crystal  symmetry  functional  volume [Å³/atom]  experiment
Bi2ScAlO6  R3  MACE-MPA-0+D3(BJ) (machine-learned potential)  13  -
Ta3NbO10  Pm  DFT-r2SCAN  17  -
TiNbCN  I-4m2  PET-MAD-S 1.6 (machine-learned potential)  11  -
InGaO3  R-3  PET-OMat-S (machine-learned potential)  12  InGaO3 (P63/mmc): volume = 11.42 Å³/atom (diffraction)
TaNb2CN2  Pm  PET-OMAD-S (machine-learned potential)  11  -
PbCdSe2  Pmn21  PET-OMat-S (machine-learned potential)  28  -
MgZn5O6  C2  rigid-ion Morse (force field)  12  -
tetragonal tin monoxide  -  PBE+D3  19  volume = 18.13 Å³/atom (296 K, diffraction)
CSi4  P1  DFT-PBE  16  -
Sn3PbSe4  Pm-3m  PET-OMAD-S (machine-learned potential)  27  -
Ba4Pt2LiAuAs4  Imm2  DFT-PBEsol  26  -
cadmium indium selenide  P-42m  DFT-r2SCAN  29  -